DFT results

At the DFT (r2SCAN) level, Na2Ca2TeO6 (C2/m) shows a formation energy of -2.2 eV/atom.
According to r2SCAN+rVV10, rock-salt MgSe (Fm-3m) has a D_calc of 4.23 g/cc, an energy above the convex hull of competing phases of -720 meV/atom and a cohesive energy of the solid of 3.73 eV/atom. When MgSe (Fm-3m) is measured, the density is 4.21 g/cm³ (rock salt). When MgSe (phase not stated) is measured, the cohesive energy is 662 kJ/mol (heats of formation).
According to r2SCAN+rVV10, AgMg2AlS4 (Pmn21) (temperature: 300) has a r2SCAN Boltzmann-transport lattice thermal conductivity κl along the best-conducting direction at 300 K of 2.83 W m-1 K-1, a mean κ_lat at 300 K with no phonon–isotope scattering (r2SCAN phonon BTE) of 2.78 W m-1 K-1, a relative weight of four-phonon processes in the scattering of heat-conducting phonons at 300 K (r2SCAN Boltzmann transport) of 19.4 %, a mean free path above which phonons carry half of the heat at 300 K (Boltzmann transport, r²SCAN) of 79.5 nm, an a-axis lattice thermal conductivity at 300 K (r2SCAN, phonon BTE) of 2.83 W m-1 K-1 and a r2SCAN lattice thermal conductivity κL in the b direction at 300 K from the phonon Boltzmann equation of 2.63 W m-1 K-1.
At the HSE06 with spin-orbit coupling where it matters, at 300 K level, GaGeSe (R-3m) shows a m*_DOS,h (HSE06) of 0.54 m_0.
According to DFT (r2SCAN), Cs3AuGe4 (Pmmn) has a mean atomic volume of 37 Å³/atom. In the lab, Cs3AuGe4 (Pmmn) shows a volume of 35.69 Å³/atom (diffraction).
At the DFT (r2SCAN) level, Ag2CdO4 (I41/a) shows an e-ph coupling parameter for 0.05 excess electrons per atom using the r²SCAN functional of 0.305, a logarithmic moment ω_log of the r2SCAN Eliashberg spectral function at a doping level of 0.05 e⁻/atom of 28.4 meV, an anisotropic Tc at a doping of 0.05 electrons per atom (r2SCAN) of 0.2 K and a r2SCAN superconducting transition temperature at a doping of 0.05 electrons per atom of 0.2 K.
According to DFT (r2SCAN), the Sr3Ga2O6(001) surface (I4/mmm) has a valence band maximum below the vacuum level of 4.3 eV.
According to r2SCAN+rVV10, Ca3Bi2 (P-3m1) has a mean atomic volume of 35 Å³/atom.
According to r2SCAN, for one domain at 0 K, Mg3Si9B36C (R3m) has a magnitude of the longitudinal piezoelectric coefficient d33 along c of 3.1 pC/N.
At the DFT (r2SCAN) level, YbC6 (P63/mmc) shows a D_calc of 5.70 g/cc, an energy above the convex hull of competing phases of 61 meV/atom, a cohesive energy of the solid of 6.88 eV/atom and an electronic density of states at the Fermi level N(EF) of 0.25 per eV per atom.
At the DD-r2SCANH with spin-orbit coupling level, rhombohedral LaAlO3 (R-3c) shows a lowest direct band-to-band transition energy minus band gap in DD-r2SCANH of 0.00 eV.
According to r2SCAN+rVV10, for the best-conducting or the mean polarisation, HgGeSe (Cmme) (remark: above a zero of ε1 at 0.93 eV that is too damped to count) has a ħω_p of the lowest plasmon (most conductive polarisation or polarisation average) of 7.26 eV.
At the r2SCAN+rVV10 level, ordered ZnTe0.5Se0.5 (R3m) shows an a-axis lattice thermal conductivity at 300 K (r2SCAN, phonon BTE) of 12.24 W m-1 K-1, a r2SCAN lattice thermal conductivity κL in the b direction at 300 K from the phonon Boltzmann equation of 12.24 W m-1 K-1, a lattice thermal conductivity κL in the c direction at 300 K from the phonon BTE with the r2SCAN functional of 11.53 W m-1 K-1, a mean free path above which phonons carry half of the heat at 300 K (Boltzmann transport, r²SCAN) of 101.0 nm, a mean κ_lat at 300 K with no phonon–isotope scattering (r2SCAN phonon BTE) of 12.53 W m-1 K-1 and a relative weight of four-phonon processes in the scattering of heat-conducting phonons at 300 K (r2SCAN Boltzmann transport) of 18.0 %.
At the DFT (r2SCAN) level, HfSi2O6 (C2/c) shows a r2SCAN Boltzmann-transport lattice thermal conductivity κl along the best-conducting direction at 300 K of 13.63 W m-1 K-1.
At the r2SCAN+U level, Ni3(AsO4)2 (Cmce) (remark: the magnetic order is undecided) shows a total magnetic moment per atom of 0.2 μ_B/atom.
According to r2SCAN+U, Mg6MnO8 (Fm-3m) has a mean atomic volume of 10 Å³/atom.
At the DD-RSH-CAM level, Li3DyP2 (P-3m1) (remark: 4f levels left out) shows an offset of the lowest direct gap above the band gap calculated with DD-RSH-CAM of 0.99 eV.
At the Boltzmann equation in the hybrid HSE06 level, LuSnSbO6 (P312) (temperature: 300) shows an orientationally averaged κph at T = 300 K from the BTE with HSE06 force constants of 13.48 W m-1 K-1, a min. principal κL (300 K, BTE, HSE06) of 11.75 W m-1 K-1, a κph anisotropy ratio (max/min, 300 K, HSE06-BTE) of 1.22, a mean frequency-normalised phonon linewidth at 300 K from HSE06 Boltzmann transport of 0.87 % and a relative coherence contribution to the lattice thermal conductivity at 300 K (BTE, HSE06) of 1.17 %.
According to DFT (r2SCAN), BaLaGaO4 (P212121) has a high-frequency dielectric constant ε∞ (r2SCAN) of 4.04.
According to DFT (PBEsol), ScMoSi (P-62m) has a formation energy of -0.5 eV/atom.
According to DFT (r2SCAN), the NaTbO2(100) surface (I41/amd) (remark: 4f levels left out) has a valence band maximum below the vacuum level of 4.6 eV.
At the HSE06+D3 level, AgZn2InTe4 (I-4) shows a total magnetic moment per atom of 0.0 μ_B/atom.
According to phonons alone in r2SCAN, at 300 K, LiTi4N5 (I4/m) (spin-orbit: if heavy) has a phonon-limited electrical resistivity at 300 K (r2SCAN, including any spin-orbit correction) of 29.65 μΩ·cm and an electron MFP at 300 K (r²SCAN, incl. SOC correction if any) of 4.8 nm.
According to r2SCAN+rVV10, Nb3SiC (Cmcm) has a total magnetic moment per atom of 0.0 μ_B/atom.